When SnGeTe2 in No. 31 is calculated with LDA, the energy of formation is -0.16 eV/atom.

We ran PET-OMat-S (machine-learned potential) on W4TaN5 in No. 187 (remark: without LO-TO splitting) and found that its top optical phonon is 474 cm-1.

We ran MS2 on a two-dimensional structure of SnO (uniaxial strain of -3% parallel to the shortest primitive vector) and found that its ionization energy is 5.71 eV.

We ran LDA on GaTlSe2 in No. 140 and found that its lattice constant a is 7.825 Å, its lattice constant c is 6.314 Å, its density is 7.423 g/cm³ and its mean distance to the nearest neighbour is 2.611 Å. As measured, it has a = 8.053, c = 6.417 Å (TlSe type, high-pressure form II, X-ray diffraction) and a density of 6.72 g/cm³ (TlSe type, high-pressure form II, directly measured density).

When half-Heusler ScPdSb in F-43m (+0.75% biaxial strain in the (110) plane) is calculated with PBEsol, the energy relative to the unstrained cell is 1.312 meV/atom and the mean in-plane stress, positive in tension is 1.420 GPa.

We ran PET-OMAD-S (machine-learned potential) on NbYO4 in No. 14 (+1.2% strain applied along the [001] axis) and found that its volume is 13.0 Å³/atom. When unstrained NbYO4 (C2/c) is measured, the volume is 12.22 Å³/atom (diffraction).

We ran PBEsol on AgYSi in No. 189 and found that its elastic constant C33 is 172.7 GPa, its elastic constant C44 is 77.37 GPa, its Poisson's ratio (Hill average) is 0.247, its longitudinal speed of sound in a polycrystal is 5.330 km/s, its transverse speed of sound in a polycrystal is 3.087 km/s and its elastic Debye temperature is 380.4 K.

We ran r2SCANh on HfNCl in No. 166 (+0.5% biaxial strain parallel to (0001)) and found that its calculated band gap is 3.18 eV. When unstrained HfNCl (β, R-3m) is measured, the band gap is 3.5 eV (indirect, approximate).